Computed values

N12-SX run on FeAuF6 (R-3), +1.6% biaxial strain in the (10-10) plane, other dimensions held finished: calculated band gap = 2.34 eV
OFR2 run on CaYAu2Li2 (Cm) finished: calculated band gap = 0.00 eV
SCAN+rVV10 run on Si3Ge2Sn (P3m1), -2.4% uniaxial strain along [0001], other dimensions held (remark: doubtful: the gap is so narrow that the bands may be crossed or inverted) finished: calculated band gap = 0.05 eV
mTASK run on Zr2P2S (I4/mmm) finished: calculated band gap = 0.00 eV
mTASK run on BeNa2I3Br (Cm), on the lattice of BeAg2I3Br finished: calculated band gap = 6.93 eV
HSEsol run on CsRb3Au2Bi2 (Pm) finished: calculated band gap = 1.21 eV
r2SCAN+rVV10 run on Sn2PtSe6 (P-31m) finished: calculated band gap = 1.07 eV
HSE06 run on hexagonal zinc telluride (P6_3mc), +2.4% shear strain between [11-20] and [0001] finished: calculated band gap = 2.24 eV; vs experimental value: ZnTe (P63mc): band gap = 2.3 eV (nanostructure, micro-photoluminescence of single nanowires at room temperature)
r²SCAN run on Zr2ZnGa3 (R-3m) finished: calculated band gap = 0.00 eV
HSE06 run on GaAlN2 (P-4m2), at 10 GPa finished: calculated band gap = 4.42 eV
DD-RSH-CAM run on Na2CdSiSe4 (I-4) finished: calculated band gap = 3.67 eV
HISS run on Ta2Ni2Sn (Cmmm) finished: calculated band gap = 0.00 eV